DFT results

Within PBE+D3(BJ), HfZrS4 (P-3m1) (at p = 2 GPa) (remark: doubtful) is found to have a mean electronic relative permittivity of 10.49. Nb2Mo2S3Se5 (P3m1) was studied in GFN1-xTB (tight binding), where its lowest optical phonon at the zone centre (negative if imaginary) equals -27.54 cm⁻¹. Experimentally, unstrained RbI (Fm-3m) has a band gap of 6.24 eV (from Wannier series limit, n=1 and 2 lines, optical exciton series). CsCl-type rubidium iodide ((001) biaxial strain, ε = +1%) was studied in r2SCAN, where its computed smallest direct gap equals 4.290 eV. In experiments on CdS (wurtzite, P63mc), the band gap is 2.41 eV (direct). rock salt cadmium sulphide (Fm-3m) was studied in rSCAN, where its computed smallest direct gap equals 2.388 eV. Within PBE, GaAl2B2N5 (R3m) (under uniaxial strain of -1.2% in the [0001] direction) is found to have a volume of 8.9 Å³ per atom. Within PBEsol, TiCrC2 (R-3m) ((11-20) biaxial strain, ε = +1.6%) is found to have a strain normal to the (11-20) plane of -0.929 %. Cu4SnSiO8 (P2/m) ((001) biaxial strain, ε = -3%) was studied in PBE, where its lattice constant a equals 5.025 Å, its lattice constant b equals 2.846 Å, its lattice constant c equals 10.13 Å, its density equals 6.085 g/cm³, its mean distance to the nearest neighbour equals 1.903 Å and its shortest distance from Sn to its first shell of neighbours equals 2.026 Å. Fe7Ru (P-6m2) was studied in PBEsol, where its elastic constant C33 equals 655.8 GPa, its elastic constant C44 equals 184.9 GPa, its Poisson's ratio (Hill average) equals 0.246, its longitudinal speed of sound in a polycrystal equals 7.710 km/s, its transverse speed of sound in a polycrystal equals 4.472 km/s and its elastic Debye temperature equals 678.9 K. Within LDA, a sheet of GeSb2Te4 (remark: doubtful) is found to have an electron affinity of 4.36 eV. rutile hafnia ((001) biaxial strain, ε = +3%) was studied in PBE, where its strain normal to the (001) plane equals -1.639 %. Within PBE, YSc2Al2N5 (R3m) (at 1.5 GPa) is found to have a volume of 10.8 Å³ per atom. Within MACE-MPA-0 (machine-learned potential), TiSnS4 (Imma) (+1.8% shear strain between [010] and [001]) is found to have an energy relative to the unstrained cell of 0.615 meV/atom and a shear stress of 0.494 GPa. Within rigid-ion Morse (force field), Ca2TiSnO6 (Fm-3m) (remark: doubtful: the cell is unstable against strain in DFT) is found to have a bulk modulus of 168 GPa. Within r2SCAN+D3(BJ), SnZnO2 (P4mm) is found to have a volume of 16.8 Å³ per atom. In the lab, unstrained Ta3AlC2 (P63/mmc) shows a volume of 13.32 Å³/atom (293 K, diffraction). Within PBE, Ta3AlC2 MAX phase ((0001) biaxial strain, ε = -0.75%) is found to have a volume of 13.2 Å³ per atom. In the lab, GeBi2Te4 (R-3m) shows a band gap of 0.2 eV (0 K). GeBi2Te4 (R-3m) was studied in r2SCAN+rVV10, where its computed smallest direct gap equals 0.877 eV.